PBE run on Zn₅Y (P6/mmm) finished: mass per unit volume = 6.692 g/cc, average nearest-neighbor distance ⟨dNN⟩ = 2.682 Å, lattice parameter along the a axis = 5.322 Å, c = 4.205 Å, ⟨dNN⟩ (Y site, 18-fold coordination) = 3.285 Å [observed: a = 5.185, c = 4.382 Å (diffraction)]
LDA run on AgGaSeTe (Cm), on the lattice of InGaSeTe finished: electronic density of states near the Fermi level (within about 0.2 eV) = 0.558 states/eV per atom, average Fermi velocity = 4.691 10⁵ m/s
r2SCAN run on Ti₂Na₂Sb₂O (I4/mmm) finished: electronic density of states near the Fermi level (within about 0.2 eV) = 0.323 states/eV per atom, degree of spin polarisation around EF = 34.25 %, maximum site-projected spin moment = 0.677 μ_B
MACE-MPA-0+D3(BJ) (machine-learned potential) run on ZnCdMgS₃ (P3m1) finished: single-crystal elastic constant C44 = 14.90 GPa, Poisson's ratio (Voigt–Reuss–Hill average) = 0.365, polycrystalline longitudinal sound velocity = 4.889 km s⁻¹, polycrystalline shear wave velocity = 2.253 km s⁻¹, ΘD (elastic) = 268.3 K
PET-OMat-S (machine-learned potential) run on Si2CGe (I-42d), +0.75% biaxial strain in the (100) plane (remark: without LO-TO splitting) finished: highest optical phonon frequency at Γ = 673 1/cm
r2SCAN run on CdNiV3O10 (C2/m) finished: maximum site-projected spin moment = 1.100 μ_B
PET-OMat-S (machine-learned potential) run on SnSi₂Ge₃ (I-4m2) (remark: without LO-TO splitting) finished: highest optical phonon frequency at Γ = 370 1/cm
MACE-MPA-0+D3(BJ) (machine-learned potential) run on MoWS₃Se (P3m1), +3% biaxial strain in (0001), no Poisson relaxation finished: strain-induced change in total energy = 28.81 meV per atom, mean in-plane stress (negative in compression) = 7.700 GPa